Computed values

PtS2, sheet; GFN1-xTB (tight binding); calculated lowest direct band-gap energy E$_{dir}$: 1.564 eV
YbMn$_2$Sb$_2$ (space group P$\bar{3}$m1, no. 164), under biaxial strain of -3% in the (0001) plane, other dimensions fixed; r²SCAN+rVV10 (remark: 4f levels left out; 4f moments left out); maximum site-projected spin moment: 4.127 μ_B; strain energy per atom: 18.84 meV atom⁻¹; mean biaxial stress (tension positive): -4.151 GPa; vs expt.: unstrained YbMn2Sb2 (trigonal CaAl2Si2-type, P-3m1): ordered moment = 3.6 μB (for Mn, neutron diffraction)
BaPb$_2$Sn$_3$O$_9$ (space group P4/mmm, no. 123), +3% strain applied along the [110] axis; PBEsol (remark: doubtful); direction-averaged hole mass m$_h$ (harmonic mean): 1.374 m_0
VNiSi (space group F-43m); r2SCAN; magnetic moment: 0.3 μB per atom
RhAgCuIn (space group Pmmm, no. 47); vdW-DF-cx; E$_{form}$: -0.1 eV atom⁻¹
TaAl (space group P4/mmm, no. 123), +2% strain applied along the [001] axis; PBE (remark: doubtful); near-Fermi-level density of states (DOS, window half-width ≈ 0.2 eV): 0.342 states/eV per atom
cubic perovskite RbCaF$_3$; GW (G0W0 from PBEsol); calculated energy band gap: 10.1 eV; vs expt.: band gap = 10.9 eV
KSc2AgO4 (space group C2/m), +3% uniaxial strain along [100]; PBEsol; distance from Ag to its farthest first-shell neighbor: 2.188 Å; mean strain normal to the load axis: -0.602 %